DFT results

r²SCAN+SOC gives Ti2MoAl (P4/mmm) a mean density of states in a window of roughly ±0.2 eV centred on EF of 0.620 states/eV per atom and a mean Fermi speed of 3.771 10⁵ m/s.
r2SCAN gives VReS₃Se (#156) (on the lattice of WReS3Se) a calculated band gap Eg of 0.00 eV.
PET-OMat-S (machine-learned potential) predicts that Ti₂NbW₃N₆ (#146) has a wavenumber of the lowest-lying optical phonon at the Brillouin zone centre (negative if imaginary) of 125.3 cm⁻¹.
SG4 gives TiAlN₂ (#141) a mean density of states in a window of roughly ±0.2 eV centred on EF of 0.282 states/eV per atom.
vdW-DF-cx predicts that LiVOsPb (#216) has a Voigt–Reuss–Hill shear modulus of 34.80 GPa, an E_Hill of 97.59 GPa, a stiffness matrix element C11 of 204.9 GPa, a stiffness matrix element C12 of 146.9 GPa and a stiffness matrix element C44 of 39.31 GPa.
PBEsol gives ordered Sc₂In₀.₅Al₀.₅ (#38) a mean density of states in a window of roughly ±0.4 eV centred on EF of 1.155 states/eV per atom.
TM predicts that SrSiN2 (I-42d) has an atomic volume of 13.1 Å^3/atom. When SrSiN2 (P21/c) is measured, the volume is 13.81 Å³/atom (diffraction).
HSE06 gives Ga₂NAs (#115) a calculated band gap Eg of 0.64 eV.
mBEEF predicts that LaCoAgSi2 (F222) has a magnetic moment per atom of 0.32 μB per atom.
PBEsol+DMFT predicts that CsAg₂RhF₆ (#148) has a calculated band gap Eg of 2.31 eV.
SevenNet-0 (machine-learned potential) gives PdAuAgIn (#119) (-2.4% biaxial strain in the (100) plane) (remark: without LO-TO splitting) a top zone-centre optical mode of 142 cm⁻¹.
PBEsol predicts that SrGeV2O8 (C2/m) (remark: doubtful) has an effective mass of electrons of 2.84 m_e.
MS1 gives Ta₂WMoAs₄ (#38) a mean density of states in a window of roughly ±0.2 eV centred on EF of 0.400 states/eV per atom.
PET-OMAD-S (machine-learned potential) predicts that CsCl-type IrGa (Pm-3m) has a Voigt–Reuss–Hill shear modulus of 72.19 GPa, an E_Hill of 195.2 GPa, a stiffness matrix element C11 of 290.4 GPa, a stiffness matrix element C12 of 184.8 GPa, a stiffness matrix element C44 of 89.05 GPa and a polycrystalline Poisson's ratio ν (Hill average) of 0.352.
PBEsol gives GeB₂ZrS₃O₃ (#1) a wavenumber of the lowest-lying optical phonon at the Brillouin zone centre (negative if imaginary) of 54.45 cm⁻¹, an average high-frequency dielectric constant of 5.573 and a mean long-wavelength refractive index of 2.361.
PBEsol predicts that MgZn₃S₂Se₂ (#160) (+0.5% uniaxial strain along [0001]) has a wavenumber of the lowest-lying optical phonon at the Brillouin zone centre (negative if imaginary) of 43.63 cm⁻¹, an average high-frequency dielectric constant of 6.107, a mean long-wavelength refractive index of 2.471 and a birefringence (ne − no) of -0.014.